| Formula | Space group | Case | Method | Remark | V/N [Å³/atom] | experimental value |
|---|---|---|---|---|---|---|
| Bi₂Cu₄InNi₅ | No. 8 | - | PBEsol | - | 13.7 | - |
| Lu6Zn4CdSi | Cmmm | - | HSE06 | - | 21.8 | - |
| Nb6AgAu3 | Amm2 | - | HSE06 | - | 17.5 | - |
| MoPdGe2Si2 | R-3m | - | r2SCAN | - | 16.7 | - |
| CoTa₄ | No. 72 | - | r2SCAN | - | 16.8 | - |
| CuV₇ | No. 139 | - | HSE06 | - | 12.9 | - |
| Al₄NP₂Sb | No. 46 | - | PET-OMAD-S (machine-learned potential) | - | 19.2 | - |
| Sn₂Cu₂Rb₃Cs | No. 6 | - | LDA | - | 35.2 | - |
| BiSnRb | No. 186 | - | r2SCAN | - | 41.2 | - |
| Bi₃SbS₃ | No. 11 | +1% biaxial strain in the (100) plane | PBEsol | - | 30.1 | - |
| Ba2CuF6 | I4/mmm | - | OFR2 | - | 14.5 | Ba2CuF6 (Cmce): volume 15.09 Å³/atom (diffraction) |
| Sn₃AgAu₃ | No. 8 | - | r2SCAN | - | 22.2 | - |
| Sn₂PdBa | No. 63 | - | r2SCAN | - | 27.8 | - |
| Ca3Cu2O4Cl2 | I4/mmm | -1% biaxial strain in the (100) plane | r2SCAN | - | 14.2 | - |
| HgB2C8N8 | P-3m1 | at 0.5 GPa | r²SCAN+D3(BJ) | - | 16.0 | - |
| Zr₂La₂Se₇ | No. 227 | - | SevenNet-l3i5 (machine-learned potential) | - | 29.0 | - |
| Al₃Ag₃Co₂ | No. 123 | - | PBEsol | - | 14.0 | - |
| Ba₂KO₆I | No. 148 | - | HSE06 | - | 16.3 | - |
| Te₂Se | No. 186 | - | r²SCAN+rVV10 | - | 30.5 | - |
| Ga₂Ca₃O₆ | No. 139 | -2% uniaxial strain along [100] | PBEsol | - | 12.2 | - |
| SnO | No. 64 | - | LDA | doubtful: it relaxed to a cell whose proportions differ from the given one's by over 8% | 16.3 | SnO (P4/nmm): volume 17.48 Å³/atom (diffraction) |
| CH3Cl3Sn | Pnma | at 2 GPa | rVV10 | - | 16.8 | CH3Cl3Sn (Pnma) at ambient pressure: volume 20.38 Å³/atom (293 K, diffraction) |
| Ir2Pt2Ni3Al7 | P4/mmm | - | LDA | - | 12.7 | - |
| rock-salt MgTe | - | +0.5% uniaxial strain along [001] | PBEsol | - | 25.8 | unstrained MgTe (P63mc): volume 32.42 Å³/atom (diffraction) |